Calculated properties

Calculations on NbVCN (P3m1) with SevenNet-0 (machine-learned potential) (remark: without LO-TO splitting) yield a top optical phonon of 593 cm⁻¹.

With PET-OMAD-S (machine-learned potential), we obtain for Ca$_2$ZnN$_2$ (I4/mmm, No. 139) (at 4 GPa) (remark: without LO-TO splitting) a top optical phonon of 687 cm⁻¹.

Calculations on HfTi$_3$N$_2$ (Amm2, No. 38) with r²SCAN (remark: without LO-TO splitting) yield a top optical phonon of 614 cm⁻¹.

With PBEsol, we obtain for half-Heusler LiInSi (remark: without LO-TO splitting) a top optical phonon of 293 cm⁻¹.

Calculations on MoGe (P$\bar{6}$m2, No. 187) with PBEsol (remark: without LO-TO splitting) yield a top optical phonon of 307 cm⁻¹.

With PET-OMat-S (machine-learned potential), we obtain for HfRuPdSi$_2$ (I$\bar{4}$m2, No. 119) (remark: without LO-TO splitting) a top optical phonon of 548 cm⁻¹.

With PBEsol, we obtain for TaW2 (I4/mmm) (remark: without LO-TO splitting) a top optical phonon of 210 cm⁻¹.

With PBEsol, we obtain for zinc-blende CdS (F-43m) (remark: without LO-TO splitting) a top optical phonon of 232 cm⁻¹. In the lab, CdS (F-43m) shows a highest zone-centre phonon of 246 cm⁻¹ (film, 4.1 nm, 100 K, in situ resonant Raman).